First-principles data

Compound; Symmetry; Case; Method; Remark; Result; experiment
Sc4Ag2LiAl; R-3m; -; r2SCAN+SOC; -; N(E) within ~0.2 eV of EF 0.855 states/eV per atom; -
SrTa2Sb2O11; Cm; -; r2SCAN; -; mean atomic volume 15 Å³/atom; -
ZrCoSi; Pnma; ε_biax = +2.4% in the (010) plane; rev-vdW-DF2; -; N(E) within ~0.4 eV of EF 0.739 states/eV per atom; -
MgNb2C; R3m; -; r2SCAN+rVV10; -; mean atomic volume 16 Å³/atom; -
HgPb2Sn3Te5Se; Cm; -; PBEsol; -; N(E) within ~0.4 eV of EF 0.297 states/eV per atom; -
TaMo3Pt2Co2; Fmm2; -; r2SCAN+rVV10; doubtful: it includes the strain energy of another functional's geometry; formation energy from the elements -0.2 eV atom⁻¹; -
Pt3Au5; Cmmm; -; LDA; doubtful; N(E) within ~0.2 eV of EF 0.509 states/eV per atom; -
Ba2SrRuO6; Fm-3m; -; optB88-vdW; -; magnetization M 0.2 Bohr magnetons per atom; -
BaSrNiVO6; F-43m; -; PET-OMat-S (machine-learned potential); without LO-TO splitting; highest-frequency Γ mode without LO–TO splitting 686 cm⁻¹; -
C10H12O8; P-1; -; HSE06+D3; -; longest C–neighbour distance in the first coordination sphere 1.502 Å; -
demicheleite-(Br) (BiSBr); -; ε_biax = +3.6% in the (010) plane; GLLB-SC; -; effective mass of electrons 0.48 m0; -
C24H15F6O8BiS8; P-1; -; r2SCAN+rVV10; doubtful; direction-averaged hole mass mh (harmonic mean) 1.905 m0; -
δ-VN; -; pressure: 12 GPa; GFN1-xTB (tight binding); -; mean atomic volume 8 Å³/atom; VN (Fm-3m) at ambient pressure: volume 8.82 Å³/atom (293 K, diffraction)
L10 MnPd; P4/mmm; -; r2SCAN; -; formation energy from the elements -0.5 eV atom⁻¹; -
Ba5In; P4/mmm; +1% [100] uniaxial strain; PBEsol; -; mean atomic volume 51 Å³/atom; -
CaCdPH; P63mc; ε_biax = -1% in the (0001) plane; HSE06; -; lattice strain perpendicular to the (0001) planes 0.921 %; -
Sn3Si2C3; Fmm2; constrained to the Ge3Si2C3 lattice; OFR2; -; N(E) within ~0.2 eV of EF 0.087 states/eV per atom; -
Co5Ni2Si2Ge2; P3m1; -1% [11-20] uniaxial strain; PBEsol; -; "lattice constant a 3.859 Å; cell length c 9.727 Å; density 8.191 g cm⁻³; average distance from each atom to its closest neighbor 2.307 Å; minimum distance from Si to its nearest neighbors 2.228 Å; longest Si–neighbour distance in the first coordination sphere 2.660 Å"; -
BaCaAl4O8; Pm; -2.25% biaxial strain in the (100) plane; SCAN; -; mean atomic volume 11 Å³/atom; -
GeS2; P42/nmc; -; AFQMC; -; cohesive energy (E_coh) 3.728 eV atom⁻¹; GeS2 (phase not stated): cohesive energy 3.63 eV per atom (heats of formation)
Rh4CoSi2; R-3m; spins up-up-down; r2SCAN; -; magnetization M 0.1 Bohr magnetons per atom; -
Hg2Be2SeTe3; P3m1; -; PET-OMat-S (machine-learned potential); -; lowest Γ-point phonon frequency excluding acoustic modes (imaginary reported as negative) 21.70 cm⁻¹; -
ZrPb; I41/amd; -; rMS-RPBEl; -; "N(E) within ~0.2 eV of EF 0.675 states/eV per atom; Fermi-surface average of vF 3.896 10⁵ m/s"; -
FePt2Pd6; C2/m; +4.5% shear strain between [001] and [010]; LDA; -; "N(E) within ~0.2 eV of EF 1.137 states/eV per atom; spin polarisation in the vicinity of the Fermi level -5.07 %; max. atomic spin moment ms 3.201 μ_B"; -